{"compound": "InVO4", "space_group": "I41/a", "method": "SevenNet-0+D3(BJ) (machine-learned potential)", "atomic volume [Å^3/atom]": 11.2, "measured": "InVO4 (Cmcm): volume 13.53 Å³/atom (diffraction)"}